| crystal | symmetry | system | functional | result | experimental value |
|---|---|---|---|---|---|
| rhombohedral CdCl₂ | R-3m | +2% biaxial strain in the (0001) plane | PBE+D3 | strain-induced change in total energy 4.172 meV per atom; average in-plane normal stress (+ tensile, − compressive) 1.293 GPa | - |
| tetragonal ordered LiTa₀.₅Nb₀.₅O₃ | P4mm | - | PBE | enthalpy of formation -2.61 eV atom⁻¹ | - |
| orthorhombic Nb₃VO₈ | Cmmm | - | PBEsol | net magnetic moment μ 0.26 μB/atom | - |
| tetragonal Cr₂P | I4₁/amd | - | PET-OMat-S (machine-learned potential) | atomic volume 12.6 Å³ per atom | Cr2P (Imm2): volume 12.10 Å³/atom (diffraction) |